Computed values

When La2HfO5 (Pnma) is calculated with HSE06, the calculated minimum vertical gap between the valence and conduction bands is 5.62 eV and the bandgap calculated with spin–orbit coupling (SOC) is 5.56 eV.
When C-type Nd2O3 is calculated with HSE06 (remark: 4f levels left out), the calculated minimum vertical gap between the valence and conduction bands is 5.17 eV and the bandgap calculated with spin–orbit coupling (SOC) is 5.10 eV. Experimentally, Nd2O3 (Ia-3) has an optical gap of 4.8 eV (give or take 0.1, at an unstated temperature, by spectroscopic ellipsometry, on an epitaxial film).
When GaRhTeO6 (P42nm) is calculated with HSE06, the calculated minimum vertical gap between the valence and conduction bands is 2.51 eV.
We ran HSE06 on KCuO (I4_1/acd) and found that its calculated minimum vertical gap between the valence and conduction bands is 3.20 eV, its crystallographic density Dx is 3.29 g/cm^3 and its energy relative to the most stable decomposition products is 53 meV per atom. In the lab, KCuO (KAgO type, I-4m2) shows a density of 3.32 g/cm³ (X-ray density).
When HfTe4 (P4/nbm) is calculated with HSE06, the calculated minimum vertical gap between the valence and conduction bands is 0.88 eV and the bandgap calculated with spin–orbit coupling (SOC) is 0.00 eV.
We ran HSE06 on ordered Mg0.5Cd0.5S (P4/mmm) and found that its calculated minimum vertical gap between the valence and conduction bands is 2.53 eV and its bandgap calculated with spin–orbit coupling (SOC) is 1.22 eV.
When SrGeO3 (P-1) is calculated with HSE06, the calculated minimum vertical gap between the valence and conduction bands is 5.25 eV and the bandgap calculated with spin–orbit coupling (SOC) is 5.25 eV. In experiments on SrGeO3 (cubic perovskite, Pm-3m), the smallest direct gap is 3.5 eV and the band gap is 2.7 eV.
When Cs2CoO2 (I4/mmm) is calculated with HSE06, the calculated minimum vertical gap between the valence and conduction bands is 3.33 eV.
When CsSiB2 (I4/mmm) is calculated with HSE06, the calculated minimum vertical gap between the valence and conduction bands is 0.70 eV.
We ran HSE06 on LiTiIO6 (R-3) and found that its calculated minimum vertical gap between the valence and conduction bands is 4.20 eV and its bandgap calculated with spin–orbit coupling (SOC) is 3.98 eV.
We ran HSE06 on K3Mg3H2F7 (P4/mmm) and found that its calculated minimum vertical gap between the valence and conduction bands is 5.27 eV, its crystallographic density Dx is 2.80 g/cm^3 and its energy relative to the most stable decomposition products is 7 meV per atom.
We ran HSE06 on LiLa3Ta2O8F4 (I4_1/a) and found that its calculated minimum vertical gap between the valence and conduction bands is 6.67 eV.
When MgAl2Te2Se2 (R-3m) is calculated with HSE06+D3, the calculated minimum vertical gap between the valence and conduction bands is 2.94 eV, the bandgap calculated with spin–orbit coupling (SOC) is 2.39 eV, the crystallographic density Dx is 4.43 g/cm^3 and the energy relative to the most stable decomposition products is 3 meV per atom.
When NaSr3AlAs2Se2 (P2/m) is calculated with r²SCAN+rVV10, the calculated minimum vertical gap between the valence and conduction bands is 1.19 eV.
When SrCu2GeS4 (P3_121) is calculated with HSE06, the calculated minimum vertical gap between the valence and conduction bands is 2.45 eV and the bandgap calculated with spin–orbit coupling (SOC) is 2.38 eV. As measured, SrCu2GeS4 (trigonal) has a band gap of 2.8 eV.
We ran HSE06 on beta-Be3N2 and found that its calculated minimum vertical gap between the valence and conduction bands is 6.19 eV, its crystallographic density Dx is 2.72 g/cm^3 and its energy relative to the most stable decomposition products is 33 meV per atom. Experiment gives it a density of 2.71 g/cm³ (β, hexagonal, theoretical density). Experiment gives Be3N2 (Ia-3) a band gap of 3.8 eV (film, ellipsometry).
When MgGaGeN3 (Cm) is calculated with HSE06, the calculated minimum vertical gap between the valence and conduction bands is 3.23 eV and the bandgap calculated with spin–orbit coupling (SOC) is 3.23 eV.
When KTa(BO3)2 (R-3) is calculated with r2SCAN, the calculated minimum vertical gap between the valence and conduction bands is 3.98 eV.
When Cs2BeI4 (P2_1/m) is calculated with HSE06, the calculated minimum vertical gap between the valence and conduction bands is 4.97 eV.
When GeB3O6 (Pa-3) is calculated with r2SCAN, the calculated minimum vertical gap between the valence and conduction bands is 5.39 eV.
We ran r²SCANh on Cu2MoTe4 (I-42m) and found that its calculated minimum vertical gap between the valence and conduction bands is 1.20 eV, its bandgap calculated with spin–orbit coupling (SOC) is 0.90 eV, its crystallographic density Dx is 5.99 g/cm^3 and its energy relative to the most stable decomposition products is 27 meV per atom.
We ran HSE06 on BaSrCu2TeSeF2 (P4/nmm) and found that its calculated minimum vertical gap between the valence and conduction bands is 1.98 eV and its crystallographic density Dx is 5.95 g/cm^3.
We ran r2SCAN on LiGeTaWO8 (P-42_1m) and found that its calculated minimum vertical gap between the valence and conduction bands is 3.50 eV.
When chalcopyrite BeSiAs2 (I-42d) is calculated with HSE06, the calculated minimum vertical gap between the valence and conduction bands is 1.64 eV and the bandgap calculated with spin–orbit coupling (SOC) is 1.54 eV.